DFT results

1. HfWO₄ in P-1, no. 2, Nb substitutional on W, 16.7% Nb: GGA-PBE N(E) within ~0.4 eV of EF 0.474 states/eV per atom
2. RuIr₃O₈ in Cmmm, no. 65, Bi substitutional on Ir (site 2 of 2), 1 in 6: LDA substitution energy 1.5 eV
3. MnP, (100) thin film, about 8 Å thick: GGA-PBE work function Φ 4.8 eV
4. In2Al3As4Sb in Cm, Si substituting for As (site 4 of 4), 1 in 12: GGA-PBE a-axis length 7.278 Å, unit cell dimension b 4.227 Å, length of lattice vector c 17.70 Å, ⟨d⟩ from the doped site to its 4 NNs 2.470 Å, per-atom volume change ΔV/V0 -0.687 %
5. VNbS₄ in Pm, no. 6: LDA N(E) within ~0.2 eV of EF 0.953 states/eV per atom, largest single-site spin moment (m_max) 0.006 μ_B
6. InP(110) surface, 22.8 Å film: r²SCAN CBM depth below vacuum 4.1 eV [observed: electron affinity 4.4 eV ((110) face, derived from the photoelectric threshold)]
7. 2H-MoTe2 in P63/mmc, sheet, 3 layers: vdW-DF-cx CBM depth below vacuum 3.9 eV [observed: MoTe2 (P63/mmc): electron affinity 4.14 eV (film, 5.6 nm, UPS valence edge combined with the Tauc gap)]
8. Cu, (111) film, about 8 Å thick, with Pd for the outermost Cu: MS2 theoretical electronic band gap 0.0 eV
9. GaAl₂P₂As(010) surface in Imm2, no. 44, 17.8 Å film: HSE06@PBE CBM depth below vacuum 4.0 eV
10. ZrWGe₂Si₂ in Amm2, no. 38: GGA-PBE a-axis length 4.750 Å, unit cell dimension b 4.762 Å, length of lattice vector c 8.437 Å, mass density 8.291 g/cc, average nearest-neighbor distance ⟨dNN⟩ 2.746 Å, smallest interatomic separation 2.731 Å
11. Ni(111) surface, 10.2 Å film: LDA N(E) within ~0.2 eV of EF 1.886 states/eV per atom, spin polarization near EF -80.47 %, largest single-site spin moment (m_max) 0.675 μ_B
12. MoNbSe₄ in P-6m2, no. 187, Bi substitutional on Mo, 1 in 4: GGA-PBE (remark: doubtful: it includes the strain energy of another functional's geometry) substitution energy 4.1 eV